Simulation summary

Within HISS, V$_{4}$O$_{9}$ in Pnma (uniaxially strained by +1.5% along [010]) is found to have a volume of 12 Å³/atom. When unstrained V4O9 (Pnma) is measured, the volume is 11.76 Å³/atom (diffraction).